Compound	Space group	Case	experimental value	Theory	Remark	Calculated band gap E_g [eV]
Cs2MgGeS4	I-42m	-	-	PBEsol+D3	-	2.8
GaS	R-3m	(10-10) in-plane biaxial strain of +2%, no out-of-plane cell relaxation	GaS (3-layer polytype, R-3m): band gap 2.55 eV (film, room-temperature photoluminescence)	TASK	-	2.8
Y6As2SbBi3	C2/m	pressure: 4 GPa	-	hybrid DFT (HSE06)	-	0.0
CuGaO2	Fdd2	-	CuGaO2 (phase not stated): optical gap 3.6 eV (direct absorption edge, at F and L points)	DFT (PBEsol)	-	0.0
AgCuAl2S4	I-42m	(001) in-plane biaxial strain of +1.5%, no out-of-plane cell relaxation	-	hybrid DFT (HSE06)	-	2.5
Ti5Pd2NiSi8	Pm	under biaxial strain of +1% in the (001) plane	-	DFT (r2SCAN)	-	0.0
SbOBr	P4/nmm	+3% biaxial strain in the (001) plane	-	r2SCAN+rVV10	-	1.5
NaAc2FeS6	Fm-3m	-	-	HISS	-	0.0
Pb6CdSnSe8	P2/m	-	-	HSEsol	-	0.4
Pd2PtCd2O8	C2/m	-	-	DFT (PBEsol)	-	1.0
Cs2AuRhCl6	Fm-3m	-	-	hybrid DFT (HSE06)	-	1.1
Hg2Zn3S4Te	R3m	-	-	M08-SO	-	1.4
Sr3Pd3Ga2Sn	Cm	-	-	DFT (PBEsol)	-	0.0
MgS	Cmcm	-	-	mBEEF	-	3.7
SrSn3Ti4O12	Amm2	pressure: 12 GPa	-	hybrid DFT (HSE06)	-	1.9
TaTi2Si3C6	P3m1	-	-	DFT-LDA	-	0.0
La2GaAl2Ge	P-6m2	-	-	optB88-vdW	-	0.0
CsNaZnS2	C2/c	+3% uniaxial strain parallel to [100]	-	DFT (PBEsol)	-	2.5
ZrW2VSi4	C2/m	-	-	DFT (PBEsol)	-	0.0
MoCuAl2	P4/mmm	+1.2% biaxial strain in the (100) plane	-	DFT-LDA	-	0.0
AlGa2N3	Cmc2_1	-1.5% uniaxial strain parallel to [001]	AlGa2N3 (alloy, P63mc): band gap 4.09 eV (film, photoluminescence peak)	HSE06@PBE	-	4.0
B27 TiSi	-	+4.5% [001]/[010] shear strain	unstrained TiSi (Pnma): band gap 0 eV (metallic, no gap)	hybrid DFT (HSE06)	-	0.0
SrNbNO2	P4/mmm	-	SrNbNO2 (perovskite, I4/mcm): band gap 1.8 eV (powder, UV-vis diffuse reflectance spectroscopy)	hybrid DFT (HSE06)	-	1.0
Ti5Nb4Al	P4/mmm	-	-	hybrid DFT (HSE06)	doubtful: it relaxed to a cell whose proportions differ from the given one's by over 8%	0.0